## KTl2Au3Te3 in R-3c
r²SCAN results
crystal density: 8.52 g cm⁻³
signed distance to the hull of all other phases (positive above): 11 meV per atom
cohesive energy per atom: 2.87 eV atom⁻¹
DOS(EF): 0.02 per eV per atom

## Ti5Be2B4 in Immm
PBEsol results
computed Eg: 0.00 eV

## PbBiO2F in Pnma
r²SCAN+rVV10 results
formation energy: -1.68 eV atom⁻¹

## Cs2TlCl3 in P-3m1
r²SCAN results
optical dielectric constant calculated with r2SCAN: 3.37

## RbErS2 in R-3m
r²SCAN+rVV10 results
V/N: 26.3 A^3/atom
lab value: volume = 26.67 Å³/atom (293 K, diffraction)

## GdOs2CP in Cmcm
r²SCAN results
computed Eg: 0.00 eV

## PbLaO2(NO3) in Cm
HSE06 results
computed lowest direct bandgap: 3.43 eV

## bismuth(III) oxide (Bi2O3) in R-3c, no spin
r²SCAN results
crystal density: 9.58 g cm⁻³
cohesive energy per atom: 3.86 eV atom⁻¹
lab value: Bi2O3 (P21/c): cohesive energy = 3.61 eV per atom (heats of formation); Bi2O3 (α (bismite), P21/c): density = 9.371 g/cm³ (298 K, X-ray density)

## PbFCl-type yttrium oxychloride
rev-vdW-DF2 results
crystal density: 4.64 g cm⁻³
signed distance to the hull of all other phases (positive above): -102 meV per atom

## AgHg2AlS4 in I-42m
r²SCAN+rVV10 results
bulk modulus B0: 66 GPa

## KBeB2N3 in R-3c
r²SCAN results
crystal density: 1.97 g cm⁻³
cohesive energy per atom: 5.68 eV atom⁻¹

## Cs4Sn3I2Br10 in C2/m
r²SCAN results
V/N: 40.5 A^3/atom

## vacancy-ordered double perovskite cesium hexaiodoplatinate
HSE06 under pressure (with r²SCAN+rVV10's cells and pressures) results
volume deformation potential aV of the smallest direct HSE06 gap: 2.93 eV

## aluminium phosphate (AlPO4) in P2_1
DD-r²SCANH results
computed Eg: 10.62 eV
lab value: AlPO4 (phase not stated): optical gap = 8.1 eV

## MgBe2Nb2S6 in Pc
r²SCAN results
crystal density: 3.77 g cm⁻³
signed distance to the hull of all other phases (positive above): 24 meV per atom
cohesive energy per atom: 4.97 eV atom⁻¹

## CsRbAt2 in I4_1/amd
r²SCAN results
crystal density: 4.50 g cm⁻³
signed distance to the hull of all other phases (positive above): 8 meV per atom

## NaLiBa2F6 in P21/c
DD-r²SCANH with spin-orbit coupling results
computed Eg: 11.98 eV

## tribarium silicate (Ba3SiO5) in I4/mcm
PBE results
computed lowest direct bandgap: 3.67 eV

## NaAgSe in P4/nmm
HSE06 results
computed lowest direct bandgap: 1.26 eV

## CsRbLu2O4 in P6_3/mmc
HSE06 results
V/N: 17.1 A^3/atom

## GaHCl2 in P-1
r²SCAN+rVV10 results
magnetic moment: 0.00 μB per atom

## AgHgSBr in Pmc2_1
r²SCAN+rVV10 results
formation energy: -0.35 eV atom⁻¹

## elpasolite Cs2KCoF6
r²SCAN+rVV10 results
crystal density: 4.66 g cm⁻³
cohesive energy per atom: 4.12 eV atom⁻¹

## monoclinic NaSbS2 in C2/c
r²SCAN results
formation energy: -0.81 eV atom⁻¹

## UZr2O6 in Pmmn
r²SCAN+rVV10 results
formation energy: -3.69 eV atom⁻¹

## beta-Fe2O(PO4) in I4_1/amd
HSE06 results
formation energy: -2.05 eV atom⁻¹

## La3Sb in Pm-3m
r²SCAN results
formation energy: -0.72 eV atom⁻¹

## MgMnSnSe4 in Imma
r²SCAN results
site magnetic moment (max.): 4.24 μ_B
spontaneous magnetization: 0.00 T
energy by which FM order is favored over the best competing order: -24 meV per magnetic atom

## Cs2AgRhCl6 in Fm-3m
HSE06 with spin-orbit coupling results
offset of the smallest direct gap above the band gap from the HSE06 hybrid functional with spin-orbit interaction: 0.00 eV

## NaPr2RuO6 in P2_1/c
r²SCAN results
V/N: 13.1 A^3/atom
lab value: volume = 12.89 Å³/atom (diffraction)

## Na2CoFe2O5 in P21
r²SCAN results
V/N: 12.9 A^3/atom

## TiClF3 in P6_3/m
r²SCAN+rVV10 results
V/N: 16.5 A^3/atom